DFT results

DFT (r2SCAN) run on ordered Sc0.5Ga0.5N in No. 166 finished: atomic volume = 10.4 Å³/atom
optB88-vdW run on Zn3S2Se in No. 156, +3% biaxial strain in the (0001) plane finished: mh* (harmonic average over directions) = 0.380 mₑ, E_strained − E_unstrained = 14.57 meV atom⁻¹, mean in-plane normal stress in the tension-positive convention = 3.593 GPa
DFT (PBEsol) run on Ba2SnTiO6 in P4/mmm, on the lattice of Pb2SnTiO6 (remark: without LO-TO splitting) finished: highest-frequency Γ mode without LO–TO splitting = 752 cm⁻¹
PET-OMat-S (machine-learned potential) run on NbNi3 in No. 139, at 6 GPa finished: atomic volume = 12.1 Å³/atom [observed: NbNi3 (I4/mmm) at ambient pressure: volume 12.14 Å³/atom (diffraction)]